DFT results

When Si [C2/m] is calculated with r²SCAN, the volume is 20.9 Å^3/atom. Measurements on Si (Fd-3m) find a volume of 20.02 Å³/atom (diffraction).
When CdBe3Te4 [Pmm2] is calculated with PET-OMat-S (machine-learned potential), the volume is 25.7 Å^3/atom.
When Pt5Au [P4/mmm] (-2.4% biaxial strain in the (001) plane) is calculated with EAM (force field), the volume is 15.9 Å^3/atom.
We ran r²SCAN on Rh5Pd [P4/mmm] and found that its volume is 13.9 Å^3/atom.
When RhPt3 [Pm-3m] is calculated with r2SCAN+D3(BJ)-ATM, the volume is 14.8 Å^3/atom.
We ran rVV10 on BiSbTe2Br2 [Pm] and found that its volume is 34.8 Å^3/atom.
We ran PET-OMat-S (machine-learned potential) on Zr2RuSi2 [Immm] (-0.5% uniaxial strain along [001]) and found that its volume is 16.8 Å^3/atom.
We ran r2SCAN+D3(BJ) on In3GaSe2S2 [R3m] (+2% biaxial strain in the (0001) plane) and found that its volume is 27.3 Å^3/atom.